| compound | symmetry | theory | result | experimental value |
|---|---|---|---|---|
| B2 MgHg | - | r2SCAN | calculated band gap 0.00 eV | band gap = 0 eV (B2, CsCl type, a metal, no gap) |
| Pb2TeSe | R-3m | LDA | static dielectric constant 174.3 | - |
| MnI2 | I-42d | r2SCAN+rVV10 | density 4.48 g/cm³; cohesive energy 2.89 eV/atom | MnI2 (P-3m1): density = 5.01 g/cm³, cohesive energy = 2.64 eV per atom (heats of formation) |
| Zr3Fe8Si | R-3m | r2SCAN | magnetic moment 0.00 μB/atom | - |
| Ba2PdTe4 | Immm | r2SCAN+rVV10 | width of the clear window above the lowest plasmon 0.00 eV; width of the hyperbolic range of photon energy 1.56 eV; chroma C* 28; lightness L* 68; redness a* 15; yellowness b* 24 | - |
| LaPtSn | F-43m | r2SCAN+rVV10 | magnetic moment 0.26 μB/atom | - |
| ZrTc2Sn | Fm-3m | PBE | magnetic moment 0.00 μB/atom | - |
| Rb2Ca2TeO6 | C2/m | r2SCAN | density 4.14 g/cm³; energy above competing phases 5 meV/atom; cohesive energy 4.46 eV/atom | - |
| lithium sodium sulfate | Pnma | r2SCAN | volume 11.8 Å³/atom | NaLiSO4 (P31c): volume = 11.83 Å³/atom (296 K, diffraction) |
| LaNiBiH2 | P63/mmc | r2SCAN | magnetic moment 0.00 μB/atom | - |
| L12 Pt3Zn | Pm-3m | r2SCAN | share of sunlight that a flat surface absorbs 31 %; plasmonic quality −ε1/ε2 at 300 nm 0.64; reflectance at 300 nm 57 %; transmittance of daylight through a film 10 nm thick 15 % | - |
| Ca7Mg5Te4O24 | R3 | r2SCAN | largest longitudinal piezoelectric stress coefficient 2.63 C/m²; largest longitudinal piezoelectric strain coefficient 14.3 pC/N; largest longitudinal piezoelectric voltage coefficient 27.6 mV m/N; largest piezoelectric shear coefficient 13.4 pC/N; hydrostatic piezoelectric coefficient 9.0 pC/N; largest coupling of a longitudinal thickness vibration 6.4 % | - |